Crystal; Space group; System; Method; Remark; Result; measured
CaZr2H7; I41md; -; r²SCAN; -; volume 9.9 Å³/atom; -
Mg1 N2 Zr1; #166; -; HSE06; -; calculated band gap 2.04 eV; -
B2 Ir7 La3; #166; -; PBE; -; formation energy -0.67 eV/atom; -
Cr1 F6 Li2; #14; -; r²SCAN+U; -; "spin polarisation of a current along its best direction 0.0 %; largest altermagnetic splitting 0.00 eV; mean altermagnetic splitting 0.000 eV; lead of the best altermagnetic order over the best other -0.5 meV per magnetic atom"; -
Ca2 O8 Zr3; #6; compare: mixture; BEEF-vdW; -; "formation energy in BEEF-vdW -3.335 eV per atom; spread of the formation energy over BEEF-vdW's ensemble 0.315 eV per atom; spread of the energy above the mixture of its competing phases 6 meV per atom; share of the ensemble in which it lies below the mixture of its competing phases 0.0 %"; -
RhSn2; I4/mcm; -; PBE; -; volume 20.2 Å³/atom; volume 19.37 Å³/atom (diffraction)
Magnéli phase tetravanadium heptoxide; -; -; r²SCAN+U; -; "density 4.69 g/cm³; energy above competing phases -2 meV/atom"; -
cadmium(II) telluride; #164; -; r²SCAN+rVV10; -; "density 5.93 g/cm³; cohesive energy 2.34 eV/atom"; "CdTe (F-43m): cohesive energy 2.2 eV per atom; CdTe (cubic, F-43m): density 5.86 g/cm³"
Fe1 Mn2 Na1 O6; #26; -; r²SCAN; -; formation energy -1.85 eV/atom; -
NbRhGe; F-43m; -; r²SCAN; -; "density 8.51 g/cm³; cohesive energy 5.91 eV/atom"; -
Al3 Ru1 Y2; #166; -; r²SCAN; -; magnetic moment 0.00 μB/atom; -
Pt1 Y1 Zn2; #63; -; r²SCAN; -; "density 9.39 g/cm³; energy above competing phases 27 meV/atom; cohesive energy 3.97 eV/atom; states at Fermi level 0.47 per eV per atom"; -
AgF3; C2221; -; r²SCAN; -; "density 4.88 g/cm³; energy above competing phases 28 meV/atom; cohesive energy 2.51 eV/atom"; -
Ca1 Cs2 F14 Fe1 Zr2; #38; -; r²SCAN+U; the magnetic order is undecided; magnetic moment 0.00 μB/atom; -
Y3CdN; Pm-3m; -; r²SCAN; -; "shear modulus 65.9 GPa; Young's modulus 158 GPa"; -
K1 Np1 O6 Ra2; #87; -; r²SCAN; -; formation energy -2.82 eV/atom; -